Compound, Symmetry, Functional, E_form [eV/atom], experiment
Nb3Rh, Pm-3n, PBE, -0.28, -
cubic Sn2Au, "Fm-3m, no. 225", r²SCAN, -0.03, Sn2Au (Pbca): formation enthalpy = -42.61 kJ/mol (solution calorimetry)
Bi3O2S3, I4/mmm, r²SCAN+rVV10, -0.84, -
tetragonal Ir3Hf2Y, "P4/mmm, no. 123", r²SCAN, -0.97, -
monoclinic Co3ZnO4, "Pm, no. 6", r²SCAN+U, -1.35, -
monoclinic HfThTe4, "P2/m, no. 10", r²SCAN+rVV10, -1.13, -
LiMnRhO4, Imma, r²SCAN, -1.76, -
tetragonal InKGeTe4, "I-4, no. 82", r²SCAN+rVV10, -0.48, -
tetragonal MoCuBa2O6, "I4/mmm, no. 139", r²SCAN, -2.39, -
rhombohedral RhAgF6, "R-3, no. 148", r²SCAN+rVV10, -1.60, -
tetragonal AgK2F6, "I4/mmm, no. 139", r²SCAN+rVV10, -2.03, -
monoclinic MoLi3Cl6, "Cm, no. 8", r²SCAN, -1.68, -
tetragonal YLiSF2, "P4mm, no. 99", r²SCAN, -3.26, -
hexagonal GaRu2Pa, "P63/mmc, no. 194", r²SCAN, -0.50, -
monoclinic InMnCuTe3, "Cc, no. 9", r²SCAN, -0.42, -
orthorhombic FeMn3GeSb, "Pmm2, no. 25", r²SCAN, -0.12, -